TiMn2Se6 in P-3m1, P = 2 GPa
functional: rMS-RPBEl
calculated band gap: 0.00 eV

ordered AlAs0.75Sb0.25 in R3m, uniaxial strain ε = -1% along [0001]
functional: HSE
calculated band gap: 1.31 eV

chalcopyrite silver aluminium diselenide, uniaxial strain ε = +1.6% along [110]
functional: r²SCAN
calculated band gap: 1.77 eV
observed: unstrained AgAlSe2 (I-42d): band gap = 2.55 eV

C3H9Br2ITe in C2/c
functional: AM05
calculated band gap: 2.15 eV

Sr4BiSbBr2 in P21/m
functional: HSE
calculated band gap: 1.34 eV

ordered PbS0.25Te0.75 in R-3m, under biaxial strain of -1.5% in the (0001) plane
functional: SCAN
calculated band gap: 0.47 eV

ordered In0.6Ga0.4As in C2, under biaxial strain of +2.4% in the (100) plane
functional: r2SCANh
calculated band gap: 0.48 eV

GeSeTe, 2D sheet, biaxial in-plane strain ε = -1%
functional: MS2
calculated band gap: 0.00 eV

Zr2OF5 in Imm2, on the lattice of Ti2OF5
functional: BEEF-vdW
calculated band gap: 0.00 eV

Li2PbSnS2Se2 in P2, P2 order with 44% unlike pairs
functional: PBE0
calculated band gap: 3.45 eV

Zn2MoO4 in C2/c
functional: GGA-PBEsol
calculated band gap: 0.61 eV

MoIrCo6 in P4/mmm
functional: PBEsol+SOC
calculated band gap: 0.00 eV

WPtS2Se2 in Cm
functional: HSE06+D3(BJ)
calculated band gap: 0.00 eV

iridium monosilicide in Pmmn, same cell size and shape as NiSi
functional: LAK
calculated band gap: 0.00 eV

Sr2PdH4 in I4/mmm, same cell size and shape as Ca2PdH4
functional: HSE
calculated band gap: 1.54 eV

ordered Lu2In0.5Ga0.5N in P-6m2, same cell size and shape as Y4InGaN2
functional: HSE
calculated band gap: 0.00 eV